Calculated properties

CaPtAl in Pnma, (100) face, 14.2 Å thin film by WC (remark: doubtful: it includes the strain energy of another functional's geometry) → surface energy per unit area 1.46 J/m2
Li3CeBi2 in P-3m1 by DFT (PBEsol) → V/N 23.0 A^3/atom; vs expt.: volume 23.63 Å³/atom (200 K, diffraction)
MgHfFe4 in F-43m, neutral Hf-on-Mg antisite (Hf_Mg), 24 atoms/cell by PBEsol+DMFT → max. long-lived d moment (PM state) 0.906 μB, largest instantaneous d-shell moment m_inst 1.971 μB
TaPt2 in Pnma, (001) surface, 12.8 Å film by hybrid DFT (HSE06) → density of states within about 0.2 eV of the Fermi energy 0.365 states/eV per atom
InSn in Pmmn, substitutional Zn on the In site (Zn_In), dopant: Zn, 12.5% by DFT (PBEsol) → ⟨d⟩ from the doped site to its 12 NNs 3.258 Å, volumetric strain based on volume per atom -2.074 %
TiNiSi in P-62m by DFT (PBEsol) → lowest zone-center optical phonon frequency (negative if imaginary) 138.8 cm^-1
Sc3HfCu2 in P4/mmm, (110) face, 9.0 Å thin film by hybrid DFT (HSE06) → calculated band gap 0.00 eV
In5Cl3I2 in C2/m, (100) face, 12.7 Å thin film by DFT (r2SCAN) → calculated band gap 2.16 eV
Sc6RuGe2 in P-62m by hybrid DFT (HSE06) → calculated band gap 0.00 eV
Ca2Zn3Ga4Si in C222, substitutional Sn on the Ga site (Sn_Ga) (site 3 of 3), 1 in every 12 substituted by DFT (PBEsol) → density of states within about 0.4 eV of the Fermi energy 0.265 states/eV per atom
BaCd2 in Imma by DFT (PBEsol) → density of states within about 0.2 eV of the Fermi energy 0.698 states/eV per atom
InSb2Se in P-1, (010) face, 7.0 Å thin film by DFT (r2SCAN) → surface energy per unit area 0.05 J/m2